beta-O₅V₂ / r²SCAN+D3(BJ) / theoretical widest DOS gap near the Fermi level EF 1.807 eV / theoretical energy gap between occupied and unoccupied states 1.807 eV; vs measured: O5V2 (Pmmn): band gap 2.4 eV
reidite (O₄SiZr) / LDA / theoretical widest DOS gap near the Fermi level EF 4.134 eV / theoretical energy gap between occupied and unoccupied states 4.134 eV; vs measured: O4SiZr (I41/amd): band gap 7.1 eV (estimate from synchrotron-excited luminescence spectra)